Calculated properties

At the r²SCAN+D3(BJ) level, AgAuS2 [C2/m, monoclinic] ((010) in-plane biaxial strain of +2.25%, no out-of-plane cell relaxation) shows a calculated bandgap energy of 0.00 eV.
At the r2SCAN level, CdSb2 [I4_122, tetragonal] shows a calculated bandgap energy of 0.15 eV.
According to DD-r²SCANH+SOC, Na6H2ClF3 [Cm, monoclinic] has a calculated bandgap energy of 7.13 eV.
At the r²SCAN+rVV10+SOC level, C2H18HgN2O12S2 [P-1, triclinic] (pressure: 1 GPa) shows a calculated bandgap energy of 3.96 eV.
At the HSE06 level, Li2Ba2AsBi [P-6m2, hexagonal] shows a calculated bandgap energy of 1.19 eV.
According to HSEsol, Nb7Ni [R-3m, rhombohedral] has a calculated bandgap energy of 0.00 eV.
According to HSE06+D3(BJ), HfSnTe4 [P-3m1, trigonal] (pressure: 8 GPa) has a calculated bandgap energy of 0.00 eV.
According to r2SCAN, MnFeCo3Ni2Pd [C2/c, monoclinic] has a calculated bandgap energy of 0.00 eV.
At the vdW-DF-C09 level, C5H5Br2N [Pca2_1, orthorhombic] (pressure: 3 GPa) (remark: doubtful: it relaxed to a cell whose proportions differ from the given one's by over 8%) shows a calculated bandgap energy of 1.79 eV.
According to TPSSh, Ba3P2O2Te6 [P-3m1, trigonal] has a calculated bandgap energy of 0.39 eV.
At the LDA level, Cs2InBiI6 [R3, rhombohedral] (remark: doubtful) shows a calculated bandgap energy of 0.32 eV.
At the DD-RSH-CAM level, K2TlPO4 [Imm2, orthorhombic] ((001) in-plane biaxial strain of +1.5%, no out-of-plane cell relaxation) shows a calculated bandgap energy of 6.80 eV.
At the HSE06 level, HgIn4As4Te [R3m, rhombohedral] shows a calculated bandgap energy of 0.00 eV.
At the r²SCAN+rVV10 level, α-BiFeO3 (under +5.4% shear between [0001] and [11-20]) shows a calculated bandgap energy of 1.87 eV.
At the LC-ωPBE level, MgGa2S2Se2 [P1, triclinic] shows a calculated bandgap energy of 8.35 eV.
At the r2SCAN level, Mg5TeSe4 [Immm, orthorhombic] (-1% equibiaxial strain in (100)) shows a calculated bandgap energy of 1.57 eV.
According to HSE06, Ir2NbVO8 [Pmmm] has a calculated bandgap energy of 0.00 eV.
At the SCAN level, Nb3Se2 [I4/mmm, tetragonal] shows a calculated bandgap energy of 0.00 eV.
At the mBJ level, WAlO4 [C2/m, monoclinic] shows a calculated bandgap energy of 1.82 eV.
According to MS2, Ag2Al [Pmmn] (-1% biaxial strain in the (001) plane) has a calculated bandgap energy of 0.00 eV.
At the HSE06 level, Rh2B3 [P6_3/mmc, hexagonal] shows a calculated bandgap energy of 0.00 eV.
At the AM05 level, wolframite-type InVO4 [P2/c, monoclinic] ((001) in-plane biaxial strain of +2.4%, no out-of-plane cell relaxation) shows a calculated bandgap energy of 1.61 eV.
At the M06-HF level, guanajuatite (Bi2Se3) (+1.5% equibiaxial strain in (001)) (remark: doubtful: the step to a band edge, which was taken from another method's bands, may not hold here) shows a calculated bandgap energy of 5.90 eV. In experiments on unstrained Bi2Se3 (tetradymite, R-3m), the band gap is 0.27 eV (298 K).
At the mBJ level, ZnSiP2 [Aem2, orthorhombic] shows a calculated bandgap energy of 0.75 eV. Experimentally, ZnSiP2 (chalcopyrite, I-42d) has a band gap of 2.1 eV.
According to CAM-B3LYP, GaB2P3 [Imm2, orthorhombic] has a calculated bandgap energy of 4.13 eV.
According to rev-vdW-DF2, NbS2 [R-3m] (-1% uniaxial strain along [11-20]) has a calculated bandgap energy of 0.00 eV. Experimentally, unstrained NbS2 (P63/mmc) has a band gap of 0 eV (a metal, no gap).
At the HSE06 level, Ni2In3 [P-3m1, trigonal] (under uniaxial strain of +1.2% in the [0001] direction) shows a calculated bandgap energy of 0.00 eV.
According to r2SCAN, CsRbK2Sr4Bi4 [I4mm] (+0.8% biaxial strain in the (001) plane) has a calculated bandgap energy of 1.02 eV.
At the WC level, chalcopyrite AgAlSe2 [I-42d] (-1% uniaxial strain along [001]) shows a calculated bandgap energy of 1.04 eV. As measured, unstrained AgAlSe2 (I-42d) has a band gap of 2.55 eV.
At the vdW-DF3-opt2 level, NiTi2Ge2 [C2/m, monoclinic] shows a calculated bandgap energy of 0.00 eV.
At the N12 level, RuFe2AlC [P4/mmm] (spins up-up-down) shows a calculated bandgap energy of 0.00 eV.
According to HISS+SOC, C13H9BrN2O2S [P21/c] has a calculated bandgap energy of 2.90 eV.